TiWCoAl (#47) | PET-OMat-S (machine-learned potential) (remark: without LO-TO splitting) | top zone-centre optical mode 388 cm⁻¹
Ta2WSi3 (#63) | PET-OMat-S (machine-learned potential) (remark: without LO-TO splitting) | top zone-centre optical mode 436 cm⁻¹
antifluorite sodium monosulfide, (001) biaxial strain, ε = +1.6% | RPBE (remark: without LO-TO splitting) | top zone-centre optical mode 193 cm⁻¹
InGaSSe (#187), (0001) biaxial strain, ε = +0.75% | PET-OMAD-S+D3(BJ) (machine-learned potential) (remark: without LO-TO splitting) | top zone-centre optical mode 319 cm⁻¹
cubic boron monoarsenide, (001) biaxial strain, ε = -0.8% | RPBE (remark: without LO-TO splitting) | top zone-centre optical mode 684 cm⁻¹; vs lab value: unstrained BAs (zinc blende, F-43m): highest zone-centre phonon 698 cm⁻¹ (single crystal, 294 K, Raman spectroscopy)
HfW (#221) | PET-OMAD-S (machine-learned potential) (remark: without LO-TO splitting) | top zone-centre optical mode 165 cm⁻¹
BiGaTe2H2 (#25) | PET-MAD-S 1.6 (machine-learned potential) (remark: without LO-TO splitting) | top zone-centre optical mode 1029 cm⁻¹
Cr3NiPb4 (P-3m1) | SevenNet-l3i5 (machine-learned potential) (remark: without LO-TO splitting) | top zone-centre optical mode 197 cm⁻¹
silicon(IV) oxide (#180) | GGA-PBEsol (remark: without LO-TO splitting) | top zone-centre optical mode 1179 cm⁻¹; vs lab value: SiO2 (P42/mnm): highest zone-centre phonon 966.2 cm⁻¹ (Raman)
magnesium germanium nitride (#156), (0001) biaxial strain, ε = +1% | RPBE (remark: without LO-TO splitting) | top zone-centre optical mode 756 cm⁻¹
Hf4ZnPbC2 (P-6m2) | MACE-MPA-0 (machine-learned potential) (remark: without LO-TO splitting) | top zone-centre optical mode 439 cm⁻¹
magnesium titanium trioxide (#99) | SevenNet-l3i5 (machine-learned potential) (remark: without LO-TO splitting) | top zone-centre optical mode 822 cm⁻¹; vs lab value: MgTiO3 (R-3): highest zone-centre phonon 714 cm⁻¹ (powder, 293 K, Raman spectroscopy)
PbHfO2S (#123), at p = 3 GPa | PET-OMat-S (machine-learned potential) (remark: without LO-TO splitting) | top zone-centre optical mode 495 cm⁻¹
CsCl-type GdAg (Pm-3m) | r2SCAN+rVV10 (remark: without LO-TO splitting) | top zone-centre optical mode 112 cm⁻¹
hexagonal Rb3Sb (P63/mmc), -1.5% uniaxial strain along [1-100] | GGA-PBEsol (remark: without LO-TO splitting) | top zone-centre optical mode 96 cm⁻¹
Cd5S2Se2Te (#119), -1.5% strain applied along the [001] axis | Stillinger-Weber (force field) (remark: without LO-TO splitting) | top zone-centre optical mode 376 cm⁻¹